Within DFT-r2SCAN, AuAsTe4 (C2/m) (+1.5% uniaxial strain along [100]) is found to have a calculated band gap of 0.00 eV.

tetragonal CdIn2F4 (I4/mmm, tetragonal) (under biaxial strain of +2.4% in the (001) plane) was studied in r2SCAN+rVV10, where its calculated band gap equals 1.04 eV.

trigonal ordered In0.5Ga0.5Se (P3m1, trigonal) (applied [11-20]–[0001] shear of +4.5%) was studied in rVV10, where its calculated band gap equals 0.00 eV.

Within DFT-HSE06, cubic BiCoTi (F-43m, cubic) is found to have a calculated band gap of 1.18 eV.

Within DFT-r2SCAN, tetragonal CaGeN (P4/nmm, tetragonal) (uniaxial [001] strain of +3%) is found to have a calculated band gap of 0.00 eV.

Within HSE03, monoclinic Zn3K6O (C2/m, monoclinic) (at the lattice parameters of K6Hg3O) is found to have a calculated band gap of 0.00 eV.

trigonal TiVSiC3 (P3m1, trigonal) (applied [11-20]–[1-100] shear of +1.2%) was studied in DFT-PBEsol, where its calculated band gap equals 0.00 eV.

Within r2SCAN-L, Heusler InPd2Mn is found to have a calculated band gap of 0.00 eV.

Within GLLB-SC, orthorhombic TlCs2Cl3 (Immm, orthorhombic) (under biaxial strain of -1.5% in the (001) plane) is found to have a calculated band gap of 6.89 eV.

Within r2SCANh, Au2ZnGeS4 (I-42m) is found to have a calculated band gap of 0.67 eV.

Within optB88-vdW, cubic AlAg2Li (Fm-3m, cubic) is found to have a calculated band gap of 0.00 eV.

Within DFT-HSE06, monoclinic SnCdNa2STe3 (Cm, monoclinic) is found to have a calculated band gap of 0.92 eV.

Within DFT-r2SCAN, LiZr3 (Pmmn) is found to have a calculated band gap of 0.00 eV.

Within TASK, monoclinic CaAs2 (P2_1/m, monoclinic) is found to have a calculated band gap of 0.00 eV.

zinc blende beryllium selenide (applied [001]–[110] shear of +3%) was studied in DFT-HSE06, where its calculated band gap equals 3.40 eV. When unstrained BeSe (F-43m) is measured, the band gap is 4.0 eV.

Within MS1, tetragonal NiPd2CoFe2 (P4mm, tetragonal) is found to have a calculated band gap of 0.00 eV.

cubic GaCoMn2 (F-43m, cubic) was studied in DFT-r2SCAN, where its calculated band gap equals 0.00 eV. Measurements on GaCoMn2 (F-43m) find a band gap of 0 eV (metallic, no gap).

Pb3GeO6 (R-3) was studied in M11, where its calculated band gap equals 5.62 eV.

Within DFT-HSE06, Zr2Pt2GaAs (I-42d) is found to have a calculated band gap of 1.45 eV.

Within WC, cubic AlMn4Nb (F-43m, cubic) is found to have a calculated band gap of 0.00 eV.

monoclinic GaInSSe (Pm, monoclinic) was studied in PBEsol+D3(BJ), where its calculated band gap equals 0.82 eV.

Within DFT-HSE06, WMnMoAl (F-43m) (on the lattice of WMnFeAl) is found to have a calculated band gap of 0.00 eV.

Within DFT (LDA), hexagonal ordered Li3As0.5Sb0.5 (P-6m2, hexagonal) is found to have a calculated band gap of 0.31 eV.

orthorhombic TlK2Cl3 (Immm, orthorhombic) was studied in DFT-HSE06, where its calculated band gap equals 4.91 eV.

Within evGW0@r2SCAN, monoclinic GaSb2BP4 (Pm, monoclinic) is found to have a calculated band gap of 1.60 eV.

monoclinic Pt3Ir6ZrHf2 (C2/m, monoclinic) (under biaxial strain of +1.5% in the (001) plane) was studied in MS-B86bl, where its calculated band gap equals 0.00 eV.

orthorhombic Sn3CoRe2 (Cmmm, orthorhombic) (at the lattice parameters of Mn2CoSn3) was studied in DFT-HSE06, where its calculated band gap equals 0.00 eV.

Within HISS, hexagonal MoP (molybdenum phosphide) (P-6m2, hexagonal) (under biaxial strain of -1% in the (11-20) plane) is found to have a calculated band gap of 0.00 eV. In experiments on unstrained MoP (P-6m2), the band gap is 0 eV (a metal, no gap).

cubic TaCrSrBaO6 (F-43m, cubic) (at a pressure of 2 GPa) was studied in PBEsol+DMFT (remark: not the ground state), where its calculated band gap equals 2.98 eV.

Lu2Ge2O7 (Fd-3m) (on the lattice of Lu2Si2O7) was studied in HISS+SOC, where its calculated band gap equals 7.80 eV.

zinc blende ZnS (F-43m, cubic) was studied in vdW-DF-C09, where its calculated band gap equals 2.20 eV. In experiments on it, the band gap is 3.68 eV (cubic, 298 K).

Within DFT-HSE06, Cd4TeSe3 (Pm-3m) is found to have a calculated band gap of 0.00 eV.